{"compound": "AgAl5Se8", "space_group": "#216", "system": "(001) plane strained biaxially by -4.5%, remaining dimensions unchanged", "method": "PBE+D3", "computed band gap [eV]": 0.64}
{"compound": "TiHfCN", "space_group": "#123", "system": "(001) biaxial strain, ε = +2%", "method": "DFT-PBE", "lowest optical phonon at the zone centre (negative if imaginary) [cm⁻¹]": 211.3}
{"compound": "ordered InP0.75As0.25", "space_group": "#8", "system": "(010) biaxial strain, ε = +1%", "method": "HSE06@PBE", "computed smallest direct gap [eV]": 0.860}
{"compound": "ordered Mg0.625Zn0.375Se0.75Te0.25", "space_group": "#1", "system": "ordered P1 structure with 50% unlike-atom pairs", "method": "PBE0@PBE", "computed smallest direct gap [eV]": 3.170}
{"compound": "ZrSi7C8", "space_group": "#156", "method": "PET-MAD-S 1.6 (machine-learned potential)", "formation energy [eV per atom]": -0.24}
{"compound": "FeTaSe4", "space_group": "#65", "method": "DFT-PBE", "remark": "not the ground state", "density [g/cm³]": 7.134, "mean distance to the nearest neighbour [Å]": 2.444, "lattice constant a [Å]": 8.341, "lattice constant b [Å]": 8.646, "lattice constant c [Å]": 3.567, "mean distance from the Fe site to its 6 nearest neighbours [Å]": 2.415}
{"compound": "kappa-Al2O3", "lab value": "volume 8.97 Å³/atom (diffraction)", "method": "DFT-PBEsol", "volume [Å³ per atom]": 9.0}
{"compound": "In2S3", "space_group": "R-3m", "lab value": "In2S3 (β, I41/amd): band gap 2.0 eV", "method": "DFT-r2SCAN", "computed band gap [eV]": 0.99}